Calculated properties

| Formula | Symmetry | Theory | Computed energy gap [eV] | measured |
|---|---|---|---|---|
| tetragonal Ga2Te5 | I4/m | HSE06 | 1.62 | Ga2Te5 (I4/m): smallest direct gap 1.36 eV (film, optical absorption corrected for scattering) |